DFT results

ScInSe2Te (R3m)
functional: PBE+D3(BJ)
mean atomic volume: 26.3 A^3/atom

BaCaSb4O12 (P-31m), +1.6% biaxial strain in the (0001) plane
functional: MACE-MPA-0+D3(BJ) (machine-learned potential)
elastic strain energy: 6.692 meV atom⁻¹
mean in-plane stress σ_∥ (positive = tensile): 4.499 GPa

Ti-Nb-Ru-Al compound TiNbRu4Al2 (P4/mmm, #123)
functional: PET-OMAD-S (machine-learned potential)
formation energy from the elements: -0.72 eV/atom

tungsten molybdenum oxide W3MoO12 (I4mm, #107)
functional: r²SCAN+rVV10
remark: doubtful
hole effective mass (harmonic mean over directions): 1.643 m_0

germanium telluride (GeTe) (Fm-3m, #225), same cell size and shape as MnTe
functional: PBE
DOS at E_F: 0.011 states/eV per atom
Voigt–Reuss–Hill shear modulus: 49.11 GPa
aggregate Young's modulus Y (VRH): 120.2 GPa
C11: 211.9 GPa
C12: 2.84 GPa
C44: 28.00 GPa
expt.: unstrained GeTe (R3m): shear modulus 23.4 GPa (ultrasonic pulse-echo time of flight), Young's modulus 50.9 GPa (resonant ultrasound spectroscopy at room temperature)

SnSb2Te4, isolated sheet
functional: LDA
ionization potential (IP): 5.02 eV

4H-germanium carbide, P63mc (form 1) before relaxation
functional: GFN1-xTB (tight binding)
mean atomic volume: 12.4 A^3/atom

La2ScAlS6 (P4/mmm)
functional: mBJ
remark: doubtful
hole effective mass (harmonic mean over directions): 0.695 m_0